DFT results

crystal, symmetry, system, functional, remark, result, experiment
orthorhombic Sc2TeS2, "Immm, orthorhombic", at 600 K, r²SCAN+rVV10, -, κ_lat (a axis) 3.1 W/(m K); κph ∥ b 3.6 W/(m K); lattice part of the thermal conductivity along c 2.0 W/(m K), -
double perovskite NaBa2IO6, -, -, r²SCAN, without LO-TO splitting, top zone-centre optical mode 721 1/cm, "highest zone-centre phonon = 717 cm⁻¹ (powder, Raman spectroscopy)"
o-MgB12C2, -, at 300 K, r²SCAN, -, "lattice contribution to the thermal conductivity along a within one grain of size 100 nm 21 W/(m K); single-grain lattice thermal conductivity κl (b axis, 100 nm grain) 12 W/(m K); c-axis κph within one 100 nm crystallite 21 W/(m K)", -
trigonal CoPtRuO6, "P-31c, trigonal", -, r²SCAN+U, -, square root of the per-axis mean-square displacement (MSD) of Co at 298 K 0.071 Å; square root of the per-axis mean-square displacement (MSD) of Pt at 298 K 0.058 Å; square root of the per-axis mean-square displacement (MSD) of Ru at 298 K 0.062 Å; square root of the per-axis mean-square displacement (MSD) of O at 298 K 0.077 Å, -
LaGaOS2, Pca21, at 300 K, r²SCAN, -, κ_lat (a axis) 5.5 W/(m K); κph ∥ b 2.9 W/(m K); lattice part of the thermal conductivity along c 6.8 W/(m K), -
C15b AuBe5, -, -, r²SCAN, -, F_vib(50 K) 75 meV atom⁻¹; F_vib(100 K) 74 meV atom⁻¹; F_vib(200 K) 66 meV atom⁻¹; F_vib(298 K) 52 meV atom⁻¹; F_vib(600 K) -24 meV atom⁻¹; F_vib(1000 K) -180 meV atom⁻¹, -
tetragonal RbCuO, "I4/mmm, tetragonal", at 300 K, r²SCAN, -, cutoff frequency for 50% of the phonon heat transport in 100 nm grains 42 1/cm; cutoff frequency for 90% of the phonon heat transport in 100 nm grains 85 1/cm, -
rhombohedral CdInPS, "R3m, rhombohedral", S 2p3/2 core level, HSE, -, BE relative to the VBM 160.65 eV, -
monoclinic OsSbSe, "P2_1/c, monoclinic", at 600 K, r²SCAN, -, κL 10 W/(m K); κ_lat without phonon-isotope scattering 10 W/(m K); phonon thermal conductivity for a grain size of 100 nm 6.4 W/(m K); lattice component of thermal diffusivity 5.1 mm²/s; isochoric heat capacity per unit volume 2.02 MJ/(m³ K); anharmonic phonon linewidth as a percentage of phonon frequency (weighted by heat capacity) 0.56, -
orthorhombic SrCaHf2O6, "Imm2, orthorhombic", electrons, HSE06 + spin-orbit coupling, -, "S (600 K, doping 1e+18 cm⁻³) -545 μV/K; S (600 K, doping 1e+19 cm⁻³) -348 μV/K; S (600 K, doping 1e+20 cm⁻³) -166 μV/K; S (600 K, doping 1e+21 cm⁻³) -64 μV/K", -
monoclinic Cd2Ge2AsP3, "C2, monoclinic", -, r²SCAN, signs depend on the cell's orientation, d34 0.4 pC/N; d36 1.9 pC/N, -
hexagonal La3UO6Cl3, "P6_3/m, hexagonal", -, r²SCAN, -, static k value 21.1, -